Calculated properties

* half-Heusler NiScSb: PET-OMAD-S (machine-learned potential) (remark: without LO-TO splitting) top zone-centre optical mode 245 cm⁻¹
* W2GeSi3 (P4mm): DFT-PBEsol (remark: without LO-TO splitting) top zone-centre optical mode 438 cm⁻¹
* YKS2 (R-3m): DFT-PBEsol (remark: without LO-TO splitting) top zone-centre optical mode 270 cm⁻¹
* B2 YMg, +0.8% uniaxial strain parallel to [110]: MEAM (force field) (remark: without LO-TO splitting) top zone-centre optical mode 160 cm⁻¹
* wurtzite CdS (P63mc), at 2 GPa: DFT-PBEsol (remark: without LO-TO splitting) top zone-centre optical mode 310 cm⁻¹ [experiment: CdS (F-43m): highest zone-centre phonon 246 cm⁻¹ (film, 4.1 nm, 100 K, in situ resonant Raman)]
* Ag2CuRh (P4/mmm): PET-OMat-S (machine-learned potential) (remark: without LO-TO splitting) top zone-centre optical mode 200 cm⁻¹
* ZnMgSe2 (P3m1): DFT (LDA) (remark: without LO-TO splitting) top zone-centre optical mode 301 cm⁻¹
* TiWRuAl (F-43m): DFT-PBEsol (remark: without LO-TO splitting) top zone-centre optical mode 328 cm⁻¹
* antifluorite Rb2S (Fm-3m), at 4 GPa: DFT-PBEsol (remark: without LO-TO splitting) top zone-centre optical mode 196 cm⁻¹
* Li2AgSn (F-43m): DFT-PBEsol (remark: without LO-TO splitting) top zone-centre optical mode 342 cm⁻¹
* rock-salt TiC (Fm-3m), at 3 GPa: DFT-PBEsol (remark: without LO-TO splitting) top zone-centre optical mode 552 cm⁻¹
* HfVGe2 (P4/mmm): DFT-PBEsol (remark: not the ground state; without LO-TO splitting) top zone-centre optical mode 281 cm⁻¹
* antifluorite Na2Se: DFT (LDA) (remark: without LO-TO splitting) top zone-centre optical mode 184 cm⁻¹
* AlB2-type NbB2, +2% biaxial (11-20) strain at constant perpendicular cell length: CHGNet 0.3.0 (machine-learned potential) (remark: without LO-TO splitting) top zone-centre optical mode 466 cm⁻¹
* CaZn2As2 (P-3m1): DFT-PBEsol (remark: without LO-TO splitting) top zone-centre optical mode 215 cm⁻¹
* chalcopyrite ZnGeP2: PET-OMAD-S (machine-learned potential) (remark: without LO-TO splitting) top zone-centre optical mode 385 cm⁻¹ [experiment: highest zone-centre phonon 399 cm⁻¹ (optical phonon spectroscopy)]
* B2 YCu: DFT-PBEsol (remark: without LO-TO splitting) top zone-centre optical mode 149 cm⁻¹
* B2 AlRu (Pm-3m), at a pressure of 5 GPa: DFT-PBEsol (remark: without LO-TO splitting) top zone-centre optical mode 335 cm⁻¹
* TaZrCN (P3m1): DFT (r2SCAN) (remark: without LO-TO splitting) top zone-centre optical mode 710 cm⁻¹
* GaInNSb (R3m): MACE-MPA-0 (machine-learned potential) (remark: without LO-TO splitting) top zone-centre optical mode 465 cm⁻¹
* wurtzite LiI, shear strain of +1.5% between the [11-20] and [0001] directions: DFT-PBEsol (remark: without LO-TO splitting) top zone-centre optical mode 309 cm⁻¹ [experiment: LiI (Fm-3m): highest zone-centre phonon 144 cm⁻¹ (film, far-infrared transmission)]
* AlGa2P2As (P3m1): DFT-PBEsol (remark: without LO-TO splitting) top zone-centre optical mode 435 cm⁻¹
* CaCl2 (Fm-3m): DFT (LDA) (remark: without LO-TO splitting) top zone-centre optical mode 206 cm⁻¹
* PtRuW2 (Pmm2): DFT-PBEsol (remark: without LO-TO splitting) top zone-centre optical mode 202 cm⁻¹